rock-salt SrS by DFT-LDA -> volume 26 Å³/atom; vs measured: volume = 27.14 Å³/atom (diffraction)
NbMo2 (P-3m1, No. 164) by r2SCAN meta-GGA -> volume 16 Å³/atom
Sc4ZrTi2O12 (R-3, No. 148) by SevenNet-0+D3(BJ) (machine-learned potential) -> volume 11 Å³/atom
MoSSe (Pm) by DFT-LDA -> volume 18 Å³/atom